First-principles data

TiTaVN3 (space group C2)
functional: r2SCAN
cell volume per atom: 9.7 Å³ per atom

monoclinic SnZr2TiS8 (space group C2/m)
functional: PET-OMat-S (machine-learned potential)
cell volume per atom: 23.2 Å³ per atom

A-type Sc2O3
functional: r2SCAN
cell volume per atom: 11.0 Å³ per atom
experiment: Sc2O3 (Ia-3): volume 11.89 Å³/atom (296 K, diffraction)

NbSiC2 (space group R3m)
functional: PBEsol
cell volume per atom: 12.1 Å³ per atom

rhombohedral ScLiTe2 (space group R3m)
functional: PET-OMat-S+D3(BJ) (machine-learned potential)
cell volume per atom: 31.9 Å³ per atom

orthorhombic FeSb2 (space group Pnnm)
functional: PBEsol
cell volume per atom: 19.3 Å³ per atom
experiment: volume 20.32 Å³/atom (diffraction)

rhombohedral ZnHgSeTe (space group R3m)
functional: PBE
cell volume per atom: 29.9 Å³ per atom

orthorhombic Al2NiPt (space group Pmn21)
functional: PBE
cell volume per atom: 14.1 Å³ per atom